{"compound": "chalcopyrite TlCuSe2", "system": "biaxially strained by -0.75% in the (110) plane", "method": "GGA-PBEsol", "V/N [Å^3/atom]": 25.0, "expt.": "unstrained TlCuSe2 (I-42d): volume = 24.81 Å³/atom (diffraction)"}